Within LAK, hexagonal lanthanum oxysulfide in P-3m1, No. 164 is found to have a lattice parameter a of 4.097 Å and a c-axis length of 7.035 Å. Experiment gives it a = 4.04, c = 6.89 Å (Ce2O2S type).
Within MS2, strontium hexaboride in Pm-3m, No. 221 is found to have a lattice parameter a of 4.175 Å. Experimentally, it has a = 4.193 Å.
Cs2ZnGe3S8 in P2_1/c, No. 14 was studied in revTPSS, where its lattice parameter a equals 7.329 Å, its b equals 17.004 Å, its c-axis length equals 15.598 Å and its unit cell parameter beta equals 120.19 °.
Within PBE+U, brannerite-type magnesium metavanadate in C2/m, No. 12 (remark: it relaxed far from the starting structure) is found to have a lattice parameter a of 10.118 Å, a b of 3.509 Å, a c-axis length of 7.046 Å and a unit cell parameter beta of 97.45 °. In the lab, it shows a = 9.296, b = 3.5, c = 6.741 Å (monoclinic brannerite-type, powder XRD, on the paper's own axes).
Within vdW-DF3-opt2, xenotime yttrium orthophosphate in I4_1/amd, No. 141 is found to have a lattice parameter a of 6.899 Å and a c-axis length of 6.041 Å. Experimentally, YPO4 (I41/amd) has a = 6.86 Å (ZrSiO4 type).
Within PBE0, rhombohedral indium monoselenide is found to have a lattice parameter a of 4.037 Å and a c-axis length of 27.464 Å. Experiment gives it a = 4, c = 24.946 Å (γ-3R, single crystal).
Within B3LYP, hcp magnesium metal is found to have a lattice parameter a of 3.222 Å and a c-axis length of 5.110 Å. Experimentally, Mg (P63/mmc) has a = 3.209, c = 5.211 Å (hcp, powder, 300 K, X-ray diffraction).
NaSmP2S6 in P2_1/c, No. 14 was studied in r²SCAN0, where its lattice parameter a equals 11.708 Å, its b equals 7.338 Å, its c-axis length equals 11.108 Å and its unit cell parameter beta equals 111.69 °.
CaCuP2O7 in P2_1/c, No. 14 was studied in revPBE, where its lattice parameter a equals 5.380 Å, its b equals 8.234 Å, its c-axis length equals 13.634 Å and its unit cell parameter beta equals 110.68 °.
double perovskite Ba2MgWO6 in Fm-3m was studied in r²SCAN, where its lattice parameter a equals 8.136 Å. Experimentally, it has a = 8.098 Å.
Within rVV10, C14 TiCr2 in P6_3/mmc, No. 194 is found to have a lattice parameter a of 4.895 Å and a c-axis length of 7.867 Å. As measured, it has a = 4.9 Å (hP12).
tantalum metal in Im-3m, No. 229 was studied in r²SCAN+D3, where its lattice parameter a equals 3.290 Å. Experimentally, Ta (Im-3m) has a = 3.3 Å (bcc, bulk).
Within RPBE, orthorhombic perovskite silver niobium oxide in Pbcm, No. 57 is found to have a lattice parameter a of 5.786 Å, a b of 5.831 Å and a c-axis length of 15.702 Å. In the lab, it shows a = 5.547, b = 5.604, c = 15.642 Å (polycrystal, 295 K, on the paper's own axes).
α-Zn3P2 in P42/nmc was studied in vdW-DF3-opt2, where its lattice parameter a equals 8.069 Å and its c-axis length equals 11.352 Å. Experiment gives it a = 8.09, c = 11.45 Å (tetragonal).
Within HSEsol, K2Sn2S5 in C2/c, No. 15 is found to have a lattice parameter a of 11.020 Å, a b of 7.787 Å, a c-axis length of 11.503 Å and a unit cell parameter beta of 108.19 °.
sodium peroxide in P-62m, No. 189 was studied in GGA-PBE, where its lattice parameter a equals 6.277 Å and its c-axis length equals 4.508 Å. Measurements on it find a = 6.208, c = 4.46 Å (diffraction).
Within revPBE, zircon lutetium orthovanadate is found to have a lattice parameter a of 7.150 Å and a c-axis length of 6.295 Å. Measurements on LuVO4 (I41/amd) find a = 7.025, c = 6.235 Å (powder).
Within r²SCAN+rVV10, nickel sulphate in Cmcm, No. 63 is found to have a lattice parameter a of 5.159 Å, a b of 7.797 Å and a c-axis length of 6.232 Å. Experiment gives it a = 5.155, b = 7.842, c = 6.338 Å (diffraction, on the paper's own axes).
1T-ferrous iodide was studied in PBE+D3 (remark: D3 may have made this false), where its lattice parameter a equals 3.964 Å and its c-axis length equals 6.599 Å. Experiment gives FeI2 (P-3m1) a = 4.05 Å (CdI2 type).
Within vdW-DF2, hP12-WB2 in P63/mmc is found to have a lattice parameter a of 3.042 Å and a c-axis length of 14.388 Å. In experiments on WB2 (P63/mmc), a = 2.985, c = 13.878 Å (W2B5 type, arc-melted, X-ray powder diffraction).
Within GGA-PBEsol, Li2ZnGe in F-43m, No. 216 is found to have a lattice parameter a of 6.074 Å. When it is measured, a = 6.123 Å (cubic, single crystal, 298 K, single-crystal X-ray diffraction).
AlB2-type HfB2 in P6/mmm was studied in BEEF-vdW, where its lattice parameter a equals 3.144 Å and its c-axis length equals 3.491 Å. Measurements on it find a = 3.14, c = 3.48 Å (powder).
Within RPBE, L12 Pd3Sn in Pm-3m is found to have a lattice parameter a of 4.075 Å. When Pd3Sn (Pm-3m) is measured, a = 3.968 Å (297 K, X-ray diffraction).
CoF2 in P42/mnm was studied in HSEsol, where its lattice parameter a equals 4.649 Å and its c-axis length equals 3.150 Å. Experimentally, it has a = 4.669, c = 3.196 Å (rutile).